{"formula": "hexagonal Cl2FeN2V", "sg": "P-6m2", "case": "+2% uniaxial strain along [1-100], other dimensions held", "xc": "rev-vdW-DF2", "net moment [μB per atom]": 0.7}
{"formula": "rhombohedral HgSTeZn", "sg": "R3m", "xc": "DFT-PBEsol", "density of states within about 0.2 eV of the Fermi level [states/eV per atom]": 0.075}
{"formula": "orthorhombic As2B5P2Sb", "sg": "Imm2", "xc": "SevenNet-l3i5+D3(BJ) (machine-learned potential)", "lowest optical phonon at the zone centre (negative if imaginary) [cm⁻¹]": 93.88}
{"formula": "tetragonal O2PbSSn", "sg": "I4mm", "xc": "SevenNet-0 (machine-learned potential)", "volume [Å³ per atom]": 17}
{"formula": "monoclinic PtS8SnZr2", "sg": "C2/m", "case": "C2/m order with 33% unlike pairs", "xc": "DFT-PBE", "density [g/cm³]": 4.475, "mean distance to the nearest neighbour [Å]": 2.515, "lattice constant a [Å]": 12.87, "lattice constant b [Å]": 7.332, "lattice constant c [Å]": 12.47, "β of the conventional cell [°]": 108.4}
{"formula": "rhombohedral ordered In0.5Ga0.5S", "sg": "R3m", "xc": "optB88-vdW", "volume [Å³ per atom]": 25}
{"formula": "monoclinic Ca2Se3Sn2Te3", "sg": "Cm", "xc": "DFT (LDA)", "volume [Å³ per atom]": 29}
{"formula": "cubic Al4Co3Rh", "sg": "Im-3m", "xc": "LAK", "density of states within about 0.2 eV of the Fermi level [states/eV per atom]": 0.341}
{"formula": "beta-elemental tin", "sg": "I4_1/amd", "xc": "DFT-PBE", "density of states within about 0.2 eV of the Fermi level [states/eV per atom]": 0.500, "mean Fermi velocity [10⁵ m/s]": 12.35}
{"formula": "tetragonal Pb2ZrTiO6 (lead zirconate titanate 50/50)", "sg": "P4mm", "xc": "DFT-PBEsol", "lowest optical phonon at the zone centre (negative if imaginary) [cm⁻¹]": 40.69, "mean electronic relative permittivity": 6.537, "long-wavelength refractive index (mean over directions)": 2.557, "birefringence (extraordinary less ordinary index)": -0.083, "experiment": "PbZr0.5Ti0.5O3 (alloy, P4mm): refractive index = 2.54 (film, ellipsometry at 633 nm); PbZr0.5Ti0.5O3 (perovskite, P4mm): electronic permittivity = 5.64 (film, spectroscopic ellipsometry)"}
{"formula": "B1 tantalum monocarbide", "xc": "DFT (LDA)", "bulk modulus [GPa]": 360, "experiment": "bulk modulus = 330 GPa"}
{"formula": "Mg4CuO5", "sg": "I4/mmm", "case": "+1% biaxial strain in the (001) plane", "xc": "PET-OMat-S (machine-learned potential)", "volume [Å³ per atom]": 10}
{"formula": "monoclinic Hf4PtSi3", "sg": "Pm", "case": "+3% biaxial strain in the (001) plane", "xc": "DFT-PBE", "volume [Å³ per atom]": 18}
{"formula": "tetragonal NaO3Ti", "sg": "P4mm", "xc": "DFT-PBEsol", "density of states within about 0.2 eV of the Fermi level [states/eV per atom]": 0.580}
{"formula": "AgCuGa2Se4", "sg": "I-4", "case": "+2% biaxial strain in the (001) plane", "xc": "PET-MAD-S 1.6 (machine-learned potential)", "energy relative to the unstrained cell [meV/atom]": 3.461, "mean in-plane stress, positive in tension [GPa]": 1.181}
{"formula": "MgZn3O4", "sg": "P3m1", "xc": "PBE0@PBE", "theoretical band gap [eV]": 3.7, "experiment": "MgZn3O4 (alloy, P63mc): band gap = 3.83 eV (film, optical absorption)"}
{"formula": "diamond-cubic germanium", "xc": "rSCAN", "Poisson's ratio (Hill average)": 0.197, "Vickers hardness (empirical estimate) [GPa]": 8.236, "longitudinal speed of sound in a polycrystal [km/s]": 5.251, "transverse speed of sound in a polycrystal [km/s]": 3.226, "elastic Debye temperature [K]": 372.6, "experiment": "Poisson's ratio = 0.278 (close to -s12/s11, cube-axis value), microindentation hardness = 7.644 GPa, longitudinal speed of sound = 5400 m/s, transverse speed of sound = 3.2 km/s (cubic), Debye temperature = 370 K (diamond)"}
{"formula": "trigonal C8PbSi7", "sg": "P3m1", "xc": "SevenNet-0 (machine-learned potential)", "remark": "without LO-TO splitting", "top optical phonon [cm⁻¹]": 841}
{"formula": "Fe3Co4PtPd4", "sg": "Pmm2", "case": "on the lattice of Fe3Co4PtNi4", "xc": "vdW-DF-C09", "density of states within about 0.4 eV of the Fermi level [states/eV per atom]": 0.857, "spin polarisation near the Fermi level [%]": -23.49, "largest spin moment on one atom [μB]": 2.757}
{"formula": "tetragonal ordered Zr0.5Ti0.5O2", "sg": "I-4m2", "xc": "DFT-HSE06", "theoretical band gap [eV]": 3.8, "experiment": "Zr0.5Ti0.5O2 (alloy, Pbcn): band gap = 3.65 eV (diffuse reflectance at room temperature)"}
{"formula": "hexagonal CsCaBr3 (caesium calcium bromide)", "sg": "P6_3/mmc", "xc": "PET-OMat-S (machine-learned potential)", "energy of formation [eV per atom]": -2.1}
{"formula": "rock-salt scandium monoantimonide", "xc": "optB88-vdW", "density of states within about 0.2 eV of the Fermi level [states/eV per atom]": 0.169, "mean Fermi velocity [10⁵ m/s]": 6.350, "shear modulus (Hill average) [GPa]": 38.88, "Young's modulus (Hill average) [GPa]": 98.22, "elastic constant C11 [GPa]": 158.4, "elastic constant C12 [GPa]": 24.42}
{"formula": "trigonal As2Ga3P", "sg": "P3m1", "xc": "DFT-PBE", "volume [Å³ per atom]": 23}
{"formula": "orthorhombic Cu3S2Se2Ta", "sg": "Cmm2", "xc": "PBE0", "theoretical smallest direct gap [eV]": 3.808}
{"formula": "Cs2PbSiO4", "sg": "P-3m1", "xc": "DFT-PBEsol", "density of states within about 0.2 eV of the Fermi level [states/eV per atom]": 0.503}
{"formula": "CsSr2AsCl2", "sg": "P-6m2", "xc": "DFT-r2SCAN", "remark": "doubtful: it includes the strain energy of another functional's geometry", "energy of formation [eV per atom]": -1.9}
{"formula": "orthorhombic Cu3Pt", "sg": "Pmmm", "xc": "WC", "density of states within about 0.2 eV of the Fermi level [states/eV per atom]": 0.352, "mean Fermi velocity [10⁵ m/s]": 7.005}
{"formula": "trigonal Ni4O9Ta2", "sg": "P-3c1", "xc": "PBE+U", "lattice constant a [Å]": 5.151, "lattice constant c [Å]": 14.20}
{"formula": "KZnP", "sg": "P63/mmc", "case": "+2% biaxial strain in the (0001) plane", "xc": "DFT-r2SCAN", "volume [Å³ per atom]": 25, "experiment": "unstrained KZnP (P63/mmc): volume = 24.48 Å³/atom (diffraction)"}
{"formula": "PbSnNb2O6", "sg": "P4/mmm", "xc": "vdW-DF-C09", "volume [Å³ per atom]": 13}
{"formula": "YFe2B2", "sg": "I4/mmm", "case": "-4.5% biaxial strain in the (100) plane", "xc": "DFT-PBE", "net moment [μB per atom]": 0.3}
{"formula": "rhombohedral ordered AlAs0.75Sb0.25", "sg": "R3m", "case": "-2% biaxial strain in the (0001) plane", "xc": "DFT-PBE", "remark": "without LO-TO splitting", "top optical phonon [cm⁻¹]": 375}